- TaNbC2 in C2/m: DFT-PBE cell length a 5.481 Å, b 9.499 Å, c lattice constant 5.484 Å, density 11.02 g/cm³, mean NN distance 2.231 Å, ∠(a, c) of the conventional cell 109.5 degrees
- ZrSe2 in P21/c: DFT (r2SCAN) cell length a 6.453 Å, b 6.720 Å, c lattice constant 6.681 Å, ∠(a, c) of the conventional cell 99.28 degrees
- MnNiP in P-62m, Cu substituting for Ni, 16.7% Cu: DFT-PBEsol cell length a 5.821 Å, c lattice constant 3.373 Å, average distance from the impurity site to the 4 nearest atoms 2.276 Å, ΔV/V (per-atom volumes) 0.447 %
- NbYO4 in P2/c, #13, N_O (4-fold site), 12.5% N substitution: DFT-PBEsol cell length a 5.043 Å, b 5.433 Å, c lattice constant 5.390 Å, average distance from the dopant atom to the nearest neighboring atom 1.970 Å, ΔV/V (per-atom volumes) 1.701 %
- HfZrS4 in P2/m: PBE+D3(BJ) cell length a 5.735 Å, b 3.618 Å, c lattice constant 6.262 Å, density 5.087 g/cm³, mean NN distance 2.539 Å, ∠(a, c) of the conventional cell 90.03 degrees
- AlGa2P2Sb in P3m1, #156: DFT-PBE cell length a 4.068 Å, c lattice constant 10.00 Å
- Ni5Cu3 in I4/mmm, #139: DFT-PBE cell length a 5.013 Å, c lattice constant 7.154 Å
- ordered WS0.5SeTe0.5 in P3m1, #156: rev-vdW-DF2 cell length a 3.324 Å, c lattice constant 26.37 Å
- ordered Cd0.5Hg0.5S0.5Te0.5 in P3m1, #156: DFT-PBEsol cell length a 4.355 Å, c lattice constant 7.168 Å, density 6.667 g/cm³, mean NN distance 2.614 Å, closest atom–atom distance 2.547 Å
- pyrite-type PtSb2 in Pa-3, #205: DFT-PBE cell length a 6.547 Å; vs expt.: a = 6.44 Å
- Ga2Pt3La in P6/mmm, #191, Al_Ga, 8.33% Al substitution: DFT (r2SCAN) cell length a 5.625 Å, c lattice constant 4.003 Å, average distance from the impurity site to the 6 nearest atoms 2.556 Å, ΔV/V (per-atom volumes) -0.121 %
- Cu3MnNi4 in I4/mmm, #139, Pd_Cu (next to 4 Cu and 8 Ni), 16.7% Pd substitution: DFT-PBE cell length a 5.166 Å, c lattice constant 7.080 Å, average distance from the impurity site to the 12 nearest atoms 2.580 Å, ΔV/V (per-atom volumes) 2.453 %
- NbZrHfN3 in C2, #5, Ta_Zr, substituted fraction x = 1/5: DFT-PBE cell length a 5.504 Å, b 9.644 Å, c lattice constant 3.185 Å, average distance from the impurity site to the 6 nearest atoms 2.233 Å, ΔV/V (per-atom volumes) -0.746 %
- ordered MoS1.5Se0.5 in P-3m1, #164: r²SCAN+D3(BJ) cell length a 3.201 Å, c lattice constant 25.00 Å
- BVS4 in I-4, #82, Mo_V, substituted fraction x = 1/5: DFT-PBEsol cell length a 5.080 Å, c lattice constant 9.136 Å, average distance from the impurity site to the 4 nearest atoms 2.212 Å, ΔV/V (per-atom volumes) 1.492 %
- PbSnO2 in P4/nmm: PBE+D3(BJ) cell length a 3.921 Å, c lattice constant 9.838 Å, density 7.857 g/cm³, mean NN distance 2.275 Å, avg. interlayer spacing 4.919 Å